Calculated properties

MgGeO₂ (R-3m) was studied in TASK, where its mean electron effective mass equals 0.53 m_e.

Ga2AlSb3 (I-4m2) was studied in PBEsol, where its hole mass (harmonic mean over directions) equals 0.066 m_e.

Within PET-OMAD-S (machine-learned potential), NaLi3Te2 (Pn-3m) is found to have a bulk modulus of 27 GPa.

B2 IrAl (Pm-3m) (-0.5% biaxial strain in the (001) plane) was studied in optB86b-vdW, where its energy relative to the unstrained cell equals 0.963 meV/atom and its mean in-plane stress, positive in tension equals -1.608 GPa.

YPtSb (F-43m) (at 0.5 GPa) was studied in PBEsol, where its volume equals 23.1 Å³/atom. Experiment gives YPtSb (F-43m) at ambient pressure a volume of 23.05 Å³/atom (diffraction).

Within PBE, MgZnSSe (Pmm2) (+1.6% biaxial strain in the (010) plane) is found to have a calculated band gap of 1.86 eV.

Within PBEsol, TiRuAgCu (I-4m2) is found to have a bulk modulus of 187 GPa.

Within PBEsol, MgZnO2 (P-6m2) (+2% biaxial strain in the (0001) plane) is found to have a volume of 11.4 Å³/atom.

hcp Ru (P63/mmc) (at 3 GPa) was studied in GFN1-xTB (tight binding) (remark: without LO-TO splitting), where its highest zone-center phonon frequency equals 213 cm-1.

antifluorite dipotassium telluride (+1% uniaxial strain along [001]) was studied in PBEsol (remark: doubtful), where its hole mass (harmonic mean over directions) equals 6.177 m_e.

ω-titanium (+2.25% shear strain between [11-20] and [0001]) was studied in PBE, where its density of states within about 0.2 eV of the Fermi level equals 0.974 states/eV per atom, its mean Fermi velocity equals 2.146 10⁵ m/s, its energy relative to the unstrained cell equals 1.503 meV/atom and its shear stress equals 1.219 GPa.

Within PBE, Mo₃Ti (Pm-3n) is found to have a density of states within about 0.2 eV of the Fermi level of 0.981 states/eV per atom.

VWC (I-4m2) was studied in PBEsol, where its density equals 11.75 g/cm³, its mean distance to the nearest neighbour equals 2.003 Å, its lattice constant a equals 4.165 Å, its lattice constant c equals 8.041 Å and its mean distance from the W site to its 3 nearest neighbours equals 2.055 Å.

Within PBE, δ-titanium(II) hydride (Fm-3m) (-4.5% biaxial strain in the (001) plane) is found to have a resistivity times mean free path, ρλ (in the basal plane) of 16.16 10⁻¹⁶ Ω m², a resistivity times mean free path, ρλ (along c) of 22.57 10⁻¹⁶ Ω m², an energy relative to the unstrained cell of 4.024 meV/atom and a mean in-plane stress, positive in tension of -5.060 GPa.

cubic zirconium(IV) carbide was studied in PBE, where its density of states within about 0.2 eV of the Fermi level equals 0.151 states/eV per atom, its mean Fermi velocity equals 5.602 10⁵ m/s, its Drude plasma energy (mean over directions) equals 3.170 eV and its resistivity times mean free path, ρλ (mean over directions) equals 31.49 10⁻¹⁶ Ω m².

W2IrPt (Pmm2) was studied in PET-OMAD-S (machine-learned potential) (remark: without LO-TO splitting), where its highest zone-center phonon frequency equals 189 cm-1.

Within TPSS, TiSe₂ (titanium(IV) selenide) (I4₁/amd) (remark: doubtful) is found to have a density of states within about 0.2 eV of the Fermi level of 0.313 states/eV per atom.

NaI (sodium iodide) (Fm-3m) was studied in PET-OMAD-S (machine-learned potential), where its shear modulus (Hill average) equals 8.70 GPa, its Young's modulus (Hill average) equals 21.97 GPa, its elastic constant C11 equals 33.77 GPa, its elastic constant C12 equals 6.21 GPa, its elastic constant C44 equals 6.34 GPa and its Poisson's ratio (Hill average) equals 0.262. Measurements on it find a shear modulus of 8.4 GPa, a Young's modulus of 22 GPa, a C11 of 30.1 GPa (at 300 K, on a single crystal), a C12 of 9.12 GPa (cubic, single crystal), a C44 of 7.37 GPa (single crystal, 293 K, ultrasonic) and a Poisson's ratio of 0.27 (polycrystal, 298 K).

Within PBEsol, ScNi (Pm-3m) is found to have a bulk modulus of 119 GPa.

Within AM05, TiHfCN (P4/mmm) is found to have a density of states within about 0.2 eV of the Fermi level of 0.280 states/eV per atom and a mean Fermi velocity of 6.924 10⁵ m/s.

Within PBEsol on HSE06 bands+SOC, AlBNAs (R3m) (-3% biaxial strain in the (0001) plane) (remark: doubtful) is found to have a hole mobility at 300 K (mean over directions) of 293.1 cm²/(V s), a hole mobility at 300 K (in the strained plane, on average) of 427.0 cm²/(V s) and a hole mobility at 300 K (normal to the strained plane) of 25.29 cm²/(V s).

Within GW (G0W0 from PBE), B₂NP (P3m1) is found to have a calculated smallest direct gap of 1.835 eV.

Within AM05, NaTiSe₂ (R-3m) is found to have a density of states within about 0.2 eV of the Fermi level of 0.610 states/eV per atom, a mean Fermi velocity of 2.877 10⁵ m/s, a spin polarisation near the Fermi level of 18.02 % and a largest spin moment on one atom of 0.323 μB.

MgZn₂Se₂Te (P3m1) was studied in PBEsol, where its density equals 4.767 g/cm³, its mean distance to the nearest neighbour equals 2.488 Å, its lattice constant a equals 4.163 Å, its lattice constant c equals 10.23 Å and its mean distance from the Mg site to its 4 nearest neighbours equals 2.612 Å.